[r2SCAN] tetragonal Ba-Zn-Ga compound BaZn2Ga2 (space group I4/mmm), no spin: calculated band gap = 0.0 eV
[r2SCAN] monoclinic Hg2As3P (space group P2_1): free path beyond which half of the heat is carried at 300 K by the Boltzmann equation in r2SCAN = 38.7 nm, mean lattice thermal conductivity with one isotope of each element at 300 K by the Boltzmann equation in r2SCAN = 0.60 W/(m K), share of the heat-carrying phonons' scattering that is by four-phonon collisions at 300 K by the Boltzmann equation in r2SCAN = 21.0 %
[r²SCAN+U] hexagonal silver chromium oxide Ag3Cr7O12 (space group P6_3/mcm): density = 5.96 g/cm³, energy above competing phases = 53 meV/atom
[r2SCAN] hexagonal calcium titanium nitride CaTi3N4 (space group P6_3/mmc): bulk modulus = 237 GPa
[r2SCAN] Rh3PbSn2 (space group P-62m): formation energy = -0.4 eV per atom
[r2SCAN] rhombohedral platinum silicide Pt3Si2 (space group R-3c): calculated band gap = 0.0 eV
[HSE06] alpha-SnSe (space group Pnma): magnetic moment = 0.0 μB per atom
[DD-r²SCANH with spin-orbit coupling] orthorhombic sodium magnesium aluminum selenide NaMg2AlSe4 (space group Pmn2_1): calculated band gap = 4.6 eV
[PBEsol] trigonal tantalum vanadium tungsten germanide Ta3V6WGe2 (space group P3m1): magnetic moment = 0.0 μB per atom
[PBEsol] orthorhombic lithium lanthanum oxide LiLa2O3 (space group Immm): shear modulus = 70 GPa, Young's modulus = 180 GPa
[Boltzmann equation in PET-OMat, on a structure that the potential relaxed and DFT didn't] cubic cesium nickel chromium oxide Cs2Ni2Cr3O12 (space group P2_13), temperature: 300: mean lattice thermal conductivity at 300 K by the Boltzmann equation in a learned potential = 1.02 W/(m K), lattice thermal conductivity in its best direction at 300 K by the Boltzmann equation in a learned potential = 1.02 W/(m K), lattice thermal conductivity in its worst direction at 300 K by the Boltzmann equation in a learned potential = 1.02 W/(m K), ratio of the best direction's lattice thermal conductivity to the worst's at 300 K by the Boltzmann equation in a learned potential = 1.00, mean lattice thermal conductivity with one isotope of each element at 300 K by the Boltzmann equation in a learned potential = 1.02 W/(m K), mean width of the phonons, as a share of their frequency, at 300 K by the Boltzmann equation in a learned potential = 3.89 %
[G0W0@HSE06 with spin-orbit coupling] hexagonal bismuth indium sulfide BiInS2 (space group P6_3/mmc), start: HSE06: margin of the class by G0W0 = 0.10 eV, inversion energy by G0W0 (negative if inverted) = -0.16 eV
[r²SCAN+rVV10] tetragonal lithium bismuth telluride LiBiTe2 (space group I4_1/amd), (112) facet: surface energy = 0.4 J/m²
[r2SCAN] NaAl4W3Re4O27 (space group Pc): shear modulus = 87 GPa, Young's modulus = 215 GPa
[linear response in r²SCAN] Sc4CON2 (space group R-3m), spin-orbit: if heavy: electron-phonon coupling λ = 0.31
[strained cells' stresses (r²SCAN)] tetragonal Hg2GeTe4 (space group I-4), temperature: 600, bands: hse06, carriers: holes, doping: 19: longitudinal modulus, as AMSET was given it = 48 GPa
[Boltzmann equation in the hybrid HSE06, with V's mass set to 24.3] VO (space group Pmmn), temperature: 300, mass of: V, mass: 24.3 (remark: without scattering by spins): mean lattice thermal conductivity at 300 K by the Boltzmann equation in HSE06, with one element's mass changed = 94.73 W/(m K), lattice thermal conductivity in its best direction at 300 K by the Boltzmann equation in HSE06, with one element's mass changed = 116.66 W/(m K), lattice thermal conductivity in its worst direction at 300 K by the Boltzmann equation in HSE06, with one element's mass changed = 78.53 W/(m K), ratio of the best direction's lattice thermal conductivity to the worst's at 300 K by the Boltzmann equation in HSE06, with one element's mass changed = 1.49, mean lattice thermal conductivity with one isotope of each element at 300 K by the Boltzmann equation in HSE06, with one element's mass changed = 95.00 W/(m K), lattice thermal conductivity along a at 300 K by the Boltzmann equation in HSE06, with one element's mass changed = 116.66 W/(m K)
[r2SCAN] monoclinic cesium lutetium gallium oxide Cs2LuGaO4 (space group Cc), (100) facet: surface energy = 0.6 J/m²
[Boltzmann equation in r²SCAN] wulfenite (PbMoO4) (space group I4_1/a), temperature: 300: mean lattice thermal conductivity at 300 K by the Boltzmann equation in r2SCAN = 1.31 W/(m K), lattice thermal conductivity in its worst direction at 300 K by the Boltzmann equation in r2SCAN = 1.22 W/(m K), ratio of the best direction's lattice thermal conductivity to the worst's at 300 K by the Boltzmann equation in r2SCAN = 1.10, mean width of the phonons, as a share of their frequency, at 300 K by the Boltzmann equation in r2SCAN = 4.75 %, share of the lattice thermal conductivity that is tunnelling between modes at 300 K by the Boltzmann equation in r2SCAN = 25.46 %; vs measured: thermal conductivity = 1.5 W/(m K) (295 K, quoted from Pinnow et al.)
[r²SCAN+rVV10, from the optical spectrum] trigonal holmium magnesium sulfide HoMg2S3 (space group P-3m1): plasma energy of the free electrons = 3.58 eV
[r2SCAN] half-Heusler LuNiBi, (110) facet, no spin: surface energy = 1.3 J/m²
[r²SCAN with independent particles and HSE06's gap, at long wavelengths] monoclinic Ba13GeO14 (space group P2_1/m), gap: HSE06, wavelength: 589, thickness: 500: long-wave refractive index by independent particles = 2.00, long-wave birefringence by independent particles = 0.151
[Boltzmann equation in PET-MAD, on a structure that the potential relaxed and DFT didn't] LiZnBeAlS4 (space group I-4), temperature: 300: share of the lattice thermal conductivity that is tunnelling between modes at 300 K by the Boltzmann equation in a learned potential = 0.46 %, share of the heat-carrying phonons' scattering that is by four-phonon collisions at 300 K by the Boltzmann equation in a learned potential = 7.9 %, free path beyond which half of the heat is carried at 300 K by the Boltzmann equation in a learned potential = 218.1 nm, lattice thermal conductivity along a at 300 K by the Boltzmann equation in a learned potential = 18.25 W/(m K), lattice thermal conductivity along b at 300 K by the Boltzmann equation in a learned potential = 18.25 W/(m K), lattice thermal conductivity along c at 300 K by the Boltzmann equation in a learned potential = 16.25 W/(m K)
[Boltzmann transport with scattering in proportion to the density of states (r²SCAN's bands fitted to HSE06's, with spin-orbit coupling)] delafossite CuRhO2 (space group R-3m): Seebeck coefficient with 10²¹ electrons per cm³ at 600 K, with scattering in proportion to the density of states = -75 μV/K, Seebeck coefficient with 10²¹ holes per cm³ at 600 K, with scattering in proportion to the density of states = 205 μV/K
[r2SCAN] FeCoAl (space group P3m1), (01-12) surface: surface energy = 2.2 J/m²
[r2SCAN] orthorhombic lanthanum lutetium scandium telluride LaLu2ScTe6 (space group Cmc2_1): formation energy = -1.5 eV per atom
[r2SCAN] rhombohedral InGeSe (space group R-3m): volume = 28 Å³ per atom
[r²SCAN's bands fitted to HSE06's (with spin-orbit coupling)] monoclinic gold zinc indium antimonide AuZn2InSb8 (space group P2_1), temperature: 600, bands: hse06, carriers: holes, doping: 19: band gap of the bands used, in HSE06 with spin-orbit coupling = 0.48 eV
[Boltzmann equation in PET-MAD, on a structure that the potential relaxed and DFT didn't] orthorhombic gold gallium telluride AuGaTe2 (space group Ibam), temperature: 300: share of the lattice thermal conductivity that is tunnelling between modes at 300 K by the Boltzmann equation in a learned potential = 3.74 %, share of the heat-carrying phonons' scattering that is by four-phonon collisions at 300 K by the Boltzmann equation in a learned potential = 21.1 %, free path beyond which half of the heat is carried at 300 K by the Boltzmann equation in a learned potential = 12.6 nm, lattice thermal conductivity along a at 300 K by the Boltzmann equation in a learned potential = 1.76 W/(m K), lattice thermal conductivity along b at 300 K by the Boltzmann equation in a learned potential = 0.32 W/(m K), lattice thermal conductivity along c at 300 K by the Boltzmann equation in a learned potential = 1.92 W/(m K)
[r²SCAN+rVV10] C15 TaV2 (space group Fd-3m): spin polarisation of the current, negative for the minority spin = 0.00 %, root-mean-square Fermi velocity = 1.79 10⁵ m/s, lowest plasma frequency of any direction = 3.32 eV, resistivity times mean free path = 9.4 10⁻¹⁶ Ω m², resistivity times mean free path, along the best axis = 9.4 10⁻¹⁶ Ω m², resistivity times mean free path, along the worst axis = 9.4 10⁻¹⁶ Ω m²
[r²SCAN+rVV10] rhombohedral gallium aluminum phosphide GaAl4P5 (space group R3m): formation energy = -0.7 eV per atom
[r2SCAN] HfWB4 (space group Pbam), no spin: formation energy = -0.5 eV per atom